- LuScV2O8 (I-4): DFT (r2SCAN) heat of formation -3.17 eV atom⁻¹
- RbICl2 (#166): rMS-RPBEl heat of formation -1.06 eV atom⁻¹ [experiment: RbICl2 (Pnma): formation enthalpy -491.3 kJ/mol, or -1.273 eV/atom (powder, reaction calorimetry with aqueous silver nitrate)]
- ordered ScAgAl0.25In0.75 (#44): optB88-vdW (remark: doubtful: it includes the strain energy of another functional's geometry) heat of formation -0.35 eV atom⁻¹
- YCoC2 (Amm2): RPA@r2SCAN heat of formation -0.39 eV atom⁻¹
- Pb5CdS6 (#12): DFT (r2SCAN) heat of formation -0.69 eV atom⁻¹
- MgNiIn (I4mm): rMS-RPBEl heat of formation -0.13 eV atom⁻¹
- YNi2Zn3 (#191): SOGGA heat of formation -0.40 eV atom⁻¹
- ZrCuAl2 (#63): PET-OMat-S (machine-learned potential) heat of formation -0.41 eV atom⁻¹
- Cs2CdS2 (#72): SCAN+rVV10 heat of formation -1.23 eV atom⁻¹
- ZrRuCoAl (#216): DFT (r2SCAN) heat of formation -0.63 eV atom⁻¹
- Ta2Nb2Mo3Pt (#47): MACE-MPA-0 (machine-learned potential) heat of formation -0.25 eV atom⁻¹
- ordered ZnSn0.5Ge0.5P2 (#82): MACE-MPA-0 (machine-learned potential) heat of formation -0.21 eV atom⁻¹
- SrMgAl4 (#191): DFT (r2SCAN) heat of formation -0.16 eV atom⁻¹
- Rh2CuPb (Fm-3m): PET-MAD-S 1.6 (machine-learned potential) heat of formation -0.05 eV atom⁻¹
- Hf4Ta3WSi4 (#121): DFT (r2SCAN) heat of formation -0.68 eV atom⁻¹
- ordered In0.5Ga0.25Al0.25Se (#5): DFT (r2SCAN) heat of formation -0.62 eV atom⁻¹